First-principles data

Q: What does GGA-PBE give for BeV₂Zn₃ (P6₃/mmc)?
A: The net magnetic moment is 0.00 μB per atom.

Task: estimate the GGA-PBE result for Nb₂MnSi₆ (C222) (+2% (001) biaxial strain).
Answer: net magnetic moment 0.11 μB per atom

Q: What does GGA-PBE give for ZnFeSe₂ (P-4m2) (remark: not the ground state)?
A: The net magnetic moment is 0.99 μB per atom.

Task: estimate the PBE+U result for Sr₂CrAsO₆ (Fm-3m).
Answer: net magnetic moment 0.00 μB per atom

Task: estimate the r2SCAN meta-GGA result for Li2PdCrO4 (C2/m).
Answer: net magnetic moment 0.00 μB per atom

Measurements on Fe3Se4 (ordered NiAs type, C2/m) find a saturation moment per atom of 0.0986 μB.
Q: What does GGA-PBE give for triiron tetraselenide (C2/m) (moments aligned ferromagnetically)?
A: The net magnetic moment is 0.43 μB per atom.

When PtFe (P4/mmm) is measured, the net moment is 1.7 μB/atom.
Q: What does LDA (VWN) give for L10 PtFe (P4/mmm)?
A: The net magnetic moment is 1.57 μB per atom.

Task: estimate the GGA-PBE result for Ba2TiRuO6 (P4/mmm) (-1% biaxial strain in the (001) plane) (remark: doubtful).
Answer: net magnetic moment 0.04 μB per atom

Q: What does GGA-PBEsol give for Fe₂CoNi (Pmm2) (using the Fe₂PdNi cell parameters)?
A: The net magnetic moment is 1.95 μB per atom.

Task: estimate the MS2 result for KLaHfFeO₆ (F-43m).
Answer: net magnetic moment 0.20 μB per atom

Q: What does GGA-PBE give for Co₂PdPtCu₄ (P4mm) (pressure: 5 GPa)?
A: The net magnetic moment is 0.47 μB per atom.

Q: What does DFT-LDA give for FeCo₂Pt (Pmm2) (uniaxially strained by +0.8% along [010])?
A: The net magnetic moment is 1.53 μB per atom.